First-principles data

formula & symmetry & system & theory & result & experiment \\
\hline
tetragonal BiOSe & No. 139 & - & r2SCAN+rVV10 & mean atomic volume 20.4 A^3/atom & - \\
orthorhombic GeO & No. 19 & - & r2SCAN+rVV10 & volumetric mass density 4.95 g/cm3; signed distance to the hull of all other phases (positive above) 212 meV per atom; atomization energy per atom 4.67 eV per atom & - \\
orthorhombic Cd$_{2}$MgS$_{3}$ & No. 36 & (110) facet & r2SCAN+rVV10 & E$_{surf}$ 0.60 J m⁻² & - \\
rhombohedral B$_{2}$CaGeO$_{6}$ & No. 148 & (10$\bar{1}$4) facet & r²SCAN & E$_{surf}$ 0.81 J m⁻² & - \\
rhombohedral Ga$_{4}$Ni$_{3}$Rh & No. 146 & - & r²SCAN & calculated band gap E$_{g}$ 0.00 eV & - \\
hollandite BaO$_{12}$Ru$_{6}$ & No. 85 & Vac$_{O}^{0}$ center & r²SCAN & net moment change per monovacancy (ΔM$_{vac}$) 1.01 μ_B & - \\
orthorhombic BeO$_{3}$Zn$_{2}$ & No. 36 & - & derived from HSE06, and from the study of doping limits (r2SCAN, against HSE06's band edges) & Fermi energy range ΔE$_{F}$ between the two doping limits 4.10 eV & - \\
trigonal FHf$_{8}$ & No. 164 & no spin & r²SCAN & volumetric mass density 13.05 g/cm3; atomization energy per atom 6.21 eV per atom; density of states at the Fermi energy 0.566 per eV per atom & - \\
CuZr4S8 & F-43m & - & r²SCAN & mean atomic volume 21.8 A^3/atom & - \\
orthorhombic As$_{2}$Ni$_{6}$Sb$_{4}$Sr$_{3}$ & No. 71 & - & r²SCAN & volumetric mass density 6.93 g/cm3; signed distance to the hull of all other phases (positive above) 25 meV per atom; atomization energy per atom 3.90 eV per atom; density of states at the Fermi energy 0.51 per eV per atom & - \\
rhombohedral InTa$_{2}$Ti$_{2}$ & No. 166 & - & r²SCAN & E$_{form}$ -0.02 eV per atom & - \\
cubic Cr$_{4}$InSe$_{8}$ & No. 216 & - & r²SCAN & E$_{form}$ -0.78 eV per atom & - \\
Chevrel-phase Mo$_{3}$Te$_{4}$ & - & - & r2SCAN+rVV10 & shear modulus 16 GPa; Young's modulus 42 GPa & - \\
Zr2IrZn & Fm-3m & - & r²SCAN & shear modulus 22 GPa; Young's modulus 62 GPa & - \\
betaII-Li$_{2}$MnO$_{4}$Si & - & - & r²SCAN & incompressibility 95 GPa & - \\
orthorhombic AgInSeTe & No. 24 & - & r2SCAN with spin-orbit coupling & r2SCAN valence-band split-off energy 0.449 eV; VBM spin splitting (r2SCAN) 13 meV; linear spin-splitting coefficient at the valence band maximum (r2SCAN) 0.24 eV Å; proportion of Rashba-type spin texture at the VB edge calculated with r²SCAN 0.00 %; r2SCAN share of the spin texture along one axis near the VBM 99 % & - \\
YTiSbO6 & P312 & (2-1-12) surface & r2SCAN+rVV10 & E$_{surf}$ 1.34 J m⁻² & - \\
ZrTaN & P4/nmm & - & r²SCAN & direction-averaged CLTE at 300 K (full QHA with r2SCAN) 5.5 ppm/K; r²SCAN fraction of the positive part of CTE(300 K) compensated by modes with γ$_{i}$ < 0 0.00 % & - \\
monoclinic Rh$_{2}$SiY$_{2}$ & No. 15 & (11$\bar{1}$) facet & RPBE & energy of carbon adsorption with the revised Perdew–Burke–Ernzerhof (RPBE) functional 2.18 eV & - \\
triclinic Hf$_{3}$O$_{12}$SnSr$_{4}$ & No. 2 & (001) facet & r²SCAN & E$_{surf}$ 1.31 J m⁻² & - \\
MnFe3Co4 & Im-3m & (211) surface & r²SCAN & E$_{surf}$ 2.91 J m⁻² & - \\
cubic NiO & - & (100) facet & r2SCAN+U & VBM depth below vacuum 5.23 eV & NiO (Fm-3m): ionisation energy = 5.4 eV \\
hexagonal GeY$_{2}$ & No. 189 & - & r²SCAN & mean atomic volume 25.9 A^3/atom & - \\
tetragonal GaNi$_{3}$Pt$_{4}$ & No. 139 & (112) facet & r²SCAN & E$_{surf}$ 1.86 J m⁻² & - \\
rhombohedral Br$_{6}$Cu$_{2}$Sn & No. 148 & - & r2SCAN+rVV10 (on a learned potential's structures, which DFT didn't relax again where its forces were small, with any size correction from that potential's own relaxations) & diffusion barrier of bromine vacancies along the easiest route 0.529 eV & - \\
HgSn3SbAs & P21/m & - & r2SCAN+rVV10 & shear modulus 21 GPa; Young's modulus 55 GPa & - \\
Mn2Pd3CuIn2 & R3m & - & r²SCAN & E$_{form}$ -0.43 eV per atom & - \\
tetragonal Lu$_{4}$S$_{3}$Si & No. 139 & - & PBEsol & E$_{form}$ -1.72 eV per atom & - \\
triclinic BaEuNbNdO$_{6}$ & No. 2 & - & r²SCAN & incompressibility 138 GPa & - \\
CuC4NH3I & P-1 & - & HSE06 & calculated minimum direct band gap 1.94 eV; calculated band gap including spin-orbit coupling 1.82 eV & optical gap = 2.28 eV (powder, diffuse reflectance), band gap = 2.28 eV (powder, diffuse reflectance) \\
zinc blende PoZn & - & - & the study of doping limits (r2SCAN+rVV10, against HSE06's band edges) & depth of the n-type pinning level below the bottom of the conduction band -0.56 eV; lowest Fermi level attainable by p-type doping, referenced to the VBM -0.47 eV & - \\
Y3InN & Pm-3m & interstitial Cl & r²SCAN & Cl binding energy (one added atom) -0.04 eV; relaxation volume Ω$_{rel}$ of an interstitial chlorine atom 21.2 Å^3; change in total magnetic moment of the cell on adding one Cl atom 0.00 μ_B & - \\